ZrMoS4 (P-6m2), -0.75% uniaxial strain along [11-20]
functional: PBE+D3(BJ)
volume: 19 Å³ per atom

In3PAs2 (P3m1)
functional: HSE06
calculated band gap: 0.4 eV
expt.: In3PAs2 (alloy, F-43m): band gap = 0.7 eV (0 K, transmission edge and photoluminescence)

AuHg3 (P63/mmc)
functional: PBE+D4
remark: doubtful: it includes the strain energy of another functional's geometry
formation energy: 0.1 eV per atom

Al2Ga4P5As (Pmm2), 3 GPa
functional: r2SCAN0+D4
calculated smallest direct gap: 3.025 eV